First-principles data

SrMg2N2 [No. 164], biaxial ε_∥ = +0.8%, (0001) plane
functional: HSE06+D3(BJ)
calculated min. direct gap: 2.897 eV

A15 Nb3Ga [No. 223]
functional: rVV10
density of states N(E) averaged over approximately E_F ± 0.2 eV: 1.521 states/eV per atom

HfSiS4 [No. 141]
functional: MACE-MPA-0 (machine-learned potential)
volume: 21 Å³/atom

antiperovskite Ti3InC [No. 221]
functional: rev-vdW-DF2
density of states N(E) averaged over approximately E_F ± 0.2 eV: 0.709 states/eV per atom
modulus of rigidity (Hill average): 90.12 GPa
aggregate Young's modulus Y (VRH): 225.7 GPa
elastic tensor component C11: 297.7 GPa
elastic tensor component C12: 78.84 GPa
elastic tensor component C44: 79.12 GPa

AlB2-type MgB2
functional: GGA-PBE
ρλ perpendicular to the c-axis: 8.488 10⁻¹⁶ Ω m²
bulk resistivity × MFP, c direction: 10.67 10⁻¹⁶ Ω m²

CsHgF3 [Pm-3m], on the lattice of CsCdF3
functional: HSE06@PBE
calculated min. direct gap: 5.493 eV

alpha-GeTe, ε_biax = +1.5% in the (0001) plane, all other strains zero
functional: rSCAN
strain-induced change in total energy: 3.904 meV atom⁻¹
mean in-plane stress σ_∥ (positive = tensile): 1.579 GPa

Zn4SeS3 [No. 215]
functional: AM05
ZnSe–ZnS mixing energy (F-43m endmembers as reference): 8.475 meV atom⁻¹

TaIrCo2 [No. 123]
functional: r²SCAN
volume: 13 Å³/atom

AuPd2In [No. 164], in the AuAg2In lattice
functional: GGA-PBEsol
average nearest-neighbor distance ⟨d_NN⟩: 2.860 Å
⟨d_NN⟩ (Pd site, 12-fold coordination): 2.956 Å

rock-salt RbBr, pressure: 4.5 GPa
functional: GGA-PBE
volume: 35 Å³/atom
measured: RbBr (Fm-3m) at ambient pressure: volume 40.65 Å³/atom (diffraction)

L12 LaPd3 [No. 221]
functional: GGA-PBE
remark: doubtful
density of states N(E) averaged over approximately E_F ± 0.2 eV: 0.244 states/eV per atom